First-principles data

PET-OMat-S (machine-learned potential) gives rhombohedral RuFe2B3 in No. 155 a shear modulus (Hill average) of 157.1 GPa, a Young's modulus (Hill average) of 399.8 GPa, an elastic constant C11 of 445.0 GPa, an elastic constant C12 of 186.0 GPa, an elastic constant C13 of 198.1 GPa and an elastic constant C33 of 609.4 GPa.
hybrid DFT (HSE06) gives tetragonal NiRu2W in No. 123 a density of states within about 0.2 eV of the Fermi level of 0.320 states/eV per atom and a mean Fermi velocity of 7.615 10⁵ m/s.
DFT-PBEsol predicts that monoclinic Si2GeC3 in No. 8 has an energy relative to the Cm order with 50% unlike pairs of 11.96 meV/atom.
rSCAN predicts that cubic Os2Lu2O7 in No. 227 (remark: doubtful: the run may have ended in a false, metastable or unconverged electronic or spin state) has a magnetic moment of 0.03 μB per atom.
DFT-PBEsol predicts that tetragonal Mg4Na2KCsAs4 in No. 107 has a hole mass (harmonic mean over directions) of 0.605 m_e.
HSE06+D3(BJ) predicts that TaW3SSe7 in P3m1 (-1.5% uniaxial strain along [11-20]) has a calculated band gap of 0.00 eV.
DFT (r2SCAN) gives FeCo2Ga in Fm-3m (at 6 GPa) a magnetic moment of 1.27 μB per atom. Experimentally, FeCo2Ga (Fm-3m) at ambient pressure has a saturation moment per atom of 1.292 μB.
MS-PBEl predicts that tetragonal AlIn2YN4 in No. 139 has a calculated smallest direct gap of 0.829 eV.
PBEsol+SOC predicts that tetragonal GaFeY in No. 129 has a calculated band gap of 0.00 eV.
MACE-MPA-0 (machine-learned potential) gives monoclinic GaScY2N4 in No. 5 a volume of 13.0 Å³ per atom.
hybrid DFT (HSE06) predicts that LuNi5 in P6/mmm (+3% uniaxial strain along [0001]) (remark: doubtful: the run may have ended in a false, metastable or unconverged electronic or spin state) has a magnetic moment of 0.36 μB per atom.
HSE06+D3 predicts that C3H8ClNO4 in P21/c (at 2 GPa) has a volume of 8.3 Å³ per atom. In the lab, C3H8ClNO4 (P21/c) at ambient pressure shows a volume of 9.71 Å³/atom (293 K, diffraction).
MACE-MPA-0 (machine-learned potential) predicts that orthorhombic In2ScS4 in No. 74 (remark: without LO-TO splitting) has a highest zone-center phonon of 256 cm⁻¹.
HSE06+D3 gives monoclinic C7H4BrNS in No. 4 a lattice constant a of 4.023 Å, a lattice constant b of 9.703 Å, a lattice constant c of 9.521 Å, a density of 1.930 g/cm³, a mean distance to the nearest neighbour of 1.255 Å and a β of the conventional cell of 97.47 °.
hybrid DFT (HSE06) predicts that tetragonal CuNb2Hf in No. 123 (same cell size and shape as HfZr2Cu) has a density of states within about 0.2 eV of the Fermi level of 0.679 states/eV per atom and a mean Fermi velocity of 4.612 10⁵ m/s.
PET-OMAD-S (machine-learned potential) gives trigonal Zn3STe2 in No. 156 a shear modulus (Hill average) of 24.87 GPa, a Young's modulus (Hill average) of 64.73 GPa, an elastic constant C11 of 88.27 GPa, an elastic constant C12 of 39.55 GPa, an elastic constant C13 of 31.62 GPa and an elastic constant C33 of 107.1 GPa.